Simulation summary

| Formula | Symmetry | System | Functional | Remark | Result | experiment |
|---|---|---|---|---|---|---|
| Na3Sb | P63/mmc | on the lattice of Na3As | LDA | - | bulk modulus 43 GPa | - |
| TiHfSr2O6 | #38 | -3% uniaxial strain along [010], other dimensions held | PBE | doubtful | hole mass (harmonic mean over directions) 1.488 m_e | - |
| PbSi7 | #121 | - | GFN1-xTB (tight binding) | - | shear modulus (Hill average) 36.60 GPa; Young's modulus (Hill average) 94.30 GPa; elastic constant C11 108.8 GPa; elastic constant C12 56.34 GPa; elastic constant C13 57.02 GPa; elastic constant C33 110.3 GPa | - |
| NiPtCoFe | #6 | -1.5% uniaxial strain along [100] | PBEsol | - | lattice constant a 6.890 Å; lattice constant b 2.627 Å; lattice constant c 8.607 Å; density 12.86 g/cm³; mean distance to the nearest neighbour 2.475 Å; shortest distance from Co to its first shell of neighbours 2.445 Å | - |
| Ta2O5 | Pmmn | -2% biaxial strain in the (100) plane | CHGNet 0.3.0+D3(BJ) (machine-learned potential) | - | energy relative to the unstrained cell 12.07 meV/atom; mean in-plane stress, positive in tension -6.842 GPa | - |
| GeSiO4 | #109 | +0.5% uniaxial strain along [110] | revPBE+D3(BJ) | - | hole mass (harmonic mean over directions) 1.348 m_e | - |
| Ti3SiO8 | #12 | - | rigid-ion Morse (force field) | - | volume 10 Å³ per atom | - |
| NiSe | #131 | -3% uniaxial strain along [001] | LDA | - | mean Fermi velocity 2.369 10⁵ m/s | - |
| MoNb5C3B3 | #156 | at 7.5 GPa | PET-OMAD-S (machine-learned potential) | - | volume 11 Å³ per atom | - |
| Ga2SeS | - | ultrathin sheet | LDA | without LO-TO splitting | highest zone-center phonon frequency 346 cm⁻¹ | - |
| Sn2InN | #194 | - | PET-OMAD-S (machine-learned potential) | - | elastic constant C44 10.11 GPa; Poisson's ratio (Hill average) 0.366; longitudinal speed of sound in a polycrystal 3.276 km/s; transverse speed of sound in a polycrystal 1.507 km/s; elastic Debye temperature 185.4 K | - |
| NbTiPb2O6 | #25 | - | PBEsol | - | lattice constant a 3.988 Å; lattice constant b 7.971 Å; lattice constant c 3.987 Å; density 8.530 g/cm³; mean distance to the nearest neighbour 2.099 Å | - |
| CoMnSi | #62 | - | PBE | - | net magnetic moment 1.1 μB per atom | - |
| GeSn5N8 | #6 | - | PBE0@PBE | - | computed smallest direct gap 1.816 eV | - |
| NbTaTiN3 | #44 | +3.6% biaxial strain in the (010) plane | LDA | - | density of states within about 0.2 eV of the Fermi level 0.390 states/eV per atom; energy relative to the unstrained cell 55.04 meV/atom; mean in-plane stress, positive in tension 21.48 GPa | - |
| CaC2-type SrC2 | - | +3% uniaxial strain along [110] | PET-OMAD-S (machine-learned potential) | - | lowest optical phonon at the zone centre (negative if imaginary) 138.9 cm⁻¹ | - |
| Ni3Fe3C2 | #5 | -3% uniaxial strain along [001] | PBE | - | computed band gap 0.0 eV | - |
| AgInAsCl | P3m1 | -1% biaxial strain in the (0001) plane | PBEsol | - | energy relative to the unstrained cell 1.409 meV/atom; mean in-plane stress, positive in tension -0.834 GPa | - |
| Sn2GePb | P-4m2 | - | vdW-DF2 | doubtful | mean Fermi velocity 5.732 10⁵ m/s | - |
| AlB5N6 | #38 | - | LDA | - | computed band gap 2.2 eV | - |
| Ga4TeSeS2 | #156 | - | r²SCAN+rVV10 | - | computed band gap 0.7 eV | - |
| ZrSi2N4 | #11 | - | PBEsol | doubtful | mean electron effective mass 1.57 electron masses | - |
| Ga2Cd3O6 | #160 | - | PBE | - | formation energy -1.2 eV per atom | - |
| TaTiCN | #123 | - | PBE | - | computed band gap 0.0 eV | - |
| wurtzite AlP | #186 | - | GFN1-xTB (tight binding) | - | shear modulus (Hill average) 37.13 GPa; Young's modulus (Hill average) 94.40 GPa; energy relative to the zinc blende structure 4.73 meV/atom; Poisson's ratio (Hill average) 0.271; Vickers hardness (empirical estimate) 5.606 GPa; longitudinal speed of sound in a polycrystal 7.274 km/s | AlP (F-43m): microindentation hardness 5.5 GPa |
| cubic ZrO2 | Fm-3m | - | PW91 | - | volume 11 Å³ per atom | volume 10.99 Å³/atom (diffraction) |
| SnZrPb2O6 | #99 | -3.6% uniaxial strain along [001], other dimensions held | PBEsol | - | mean electron effective mass 0.31 electron masses | - |
| FeSrCO2 | #123 | no spin | PBE | - | volume 12 Å³ per atom | - |
| Ni5Ge3 | #15 | -2% biaxial strain in the (100) plane | PBE | - | volume 12 Å³ per atom | - |
| Na2AgAl3O6 | C2/m | C2/m order with 56% unlike pairs | PBEsol | - | formation energy -2.3 eV per atom | - |
| VSi | #216 | - | PBEsol | - | density of states within about 0.4 eV of the Fermi level 1.375 states/eV per atom; spin polarisation near the Fermi level 34.82 %; largest spin moment on one atom 0.517 μB | - |
| Pb4NiRb3 | #59 | - | PBE | - | largest spin moment on one atom 0.000 μB | - |